{"formula": "LaAgSn2 intermetallic", "sg": "P4/nmm", "xc": "r²SCAN", "mean atomic volume [A^3/atom]": 27}
{"formula": "NaCuC2", "sg": "P4/mmm", "xc": "r²SCAN", "mean atomic volume [A^3/atom]": 17}
{"formula": "Dy2TmN3 (dysprosium thulium nitride)", "sg": "P-3m1", "xc": "r²SCAN", "mean atomic volume [A^3/atom]": 14}
{"formula": "TaW4Mo5", "sg": "P4/mmm", "xc": "r²SCAN", "mean atomic volume [A^3/atom]": 16}
{"formula": "Ca2Rh5GaB2 (calcium rhodium gallium boride)", "sg": "P4/mbm", "xc": "r²SCAN", "mean atomic volume [A^3/atom]": 14}
{"formula": "Ba8InGa2", "sg": "C2/m", "xc": "r²SCAN", "mean atomic volume [A^3/atom]": 45}
{"formula": "ordered Ba0.5Ca0.5Ga", "sg": "P4/mmm", "xc": "r²SCAN", "mean atomic volume [A^3/atom]": 29}
{"formula": "Cs2CaNiCl6 (cesium calcium nickel chloride)", "sg": "R-3m", "xc": "r²SCAN+U+rVV10", "mean atomic volume [A^3/atom]": 28}
{"formula": "MnPt5Bi intermetallic", "sg": "P4/mmm", "xc": "r²SCAN", "mean atomic volume [A^3/atom]": 18}
{"formula": "Sr3Pd8Ag", "sg": "R3m", "xc": "r²SCAN", "mean atomic volume [A^3/atom]": 19}
{"formula": "Fr2CuCl5", "sg": "I4mm", "xc": "r²SCAN+rVV10", "mean atomic volume [A^3/atom]": 33}
{"formula": "Sc3Ni4Ga2 intermetallic", "sg": "C2/m", "xc": "r²SCAN", "mean atomic volume [A^3/atom]": 15}
{"formula": "K5Cl4F", "sg": "I4/mmm", "xc": "r²SCAN+rVV10", "mean atomic volume [A^3/atom]": 28}
{"formula": "AcPaS4 (actinium protactinium sulfide)", "sg": "P4/mmm", "xc": "r²SCAN+rVV10", "mean atomic volume [A^3/atom]": 25}
{"formula": "Ca2MgIr2In3 intermetallic", "sg": "Cm", "xc": "r²SCAN", "mean atomic volume [A^3/atom]": 22}
{"formula": "La2Y3Ge4", "sg": "P21/c", "xc": "r²SCAN", "mean atomic volume [A^3/atom]": 26}
{"formula": "HfTaSn intermetallic", "sg": "I4/mmm", "xc": "r²SCAN", "mean atomic volume [A^3/atom]": 21}
{"formula": "MnRhIrAl", "sg": "F-43m", "xc": "r²SCAN", "mean atomic volume [A^3/atom]": 14}
{"formula": "SeI2Br6", "sg": "C2/c", "xc": "r²SCAN+rVV10", "mean atomic volume [A^3/atom]": 36}
{"formula": "CaRh2GeSi", "sg": "P4/nmm", "xc": "r²SCAN", "mean atomic volume [A^3/atom]": 17}
{"formula": "Eu2B5O9Cl", "sg": "Pnn2", "xc": "r²SCAN", "mean atomic volume [A^3/atom]": 12, "measured": "volume 12.28 Å³/atom (diffraction)"}
{"formula": "CaY3Zn4 intermetallic", "sg": "P4/mmm", "xc": "r²SCAN", "mean atomic volume [A^3/atom]": 23}
{"formula": "Ca2Au2BiSb (calcium gold bismuth antimonide)", "sg": "Pm", "xc": "r²SCAN+rVV10", "mean atomic volume [A^3/atom]": 26}
{"formula": "RuSbAs", "sg": "Pmn2_1", "xc": "r²SCAN", "mean atomic volume [A^3/atom]": 19}
{"formula": "LaIrSnH2 (lanthanum iridium tin hydride)", "sg": "P6_3/mmc", "xc": "r²SCAN", "mean atomic volume [A^3/atom]": 16}
{"formula": "CaZnTeO5", "sg": "C2/c", "xc": "r²SCAN", "mean atomic volume [A^3/atom]": 13}
{"formula": "Sc4Pt intermetallic", "sg": "I4/m", "xc": "r²SCAN", "mean atomic volume [A^3/atom]": 22}
{"formula": "Cs3InV2Cl9 (cesium indium vanadium chloride)", "sg": "C2/m", "xc": "r²SCAN+U+rVV10", "mean atomic volume [A^3/atom]": 28}
{"formula": "C26H26Br2O2P2", "sg": "P-1", "xc": "r²SCAN+rVV10", "mean atomic volume [A^3/atom]": 10}
{"formula": "FeCo4Pt", "sg": "P6/mmm", "xc": "r²SCAN", "mean atomic volume [A^3/atom]": 12}
{"formula": "NbCoSi (niobium cobalt silicide)", "sg": "P4/nmm", "xc": "r²SCAN", "mean atomic volume [A^3/atom]": 13}
{"formula": "titanium diantimonide", "sg": "Pnma", "xc": "r²SCAN", "mean atomic volume [A^3/atom]": 22, "measured": "TiSb2 (I4/mcm): volume 21.51 Å³/atom (293 K, diffraction)"}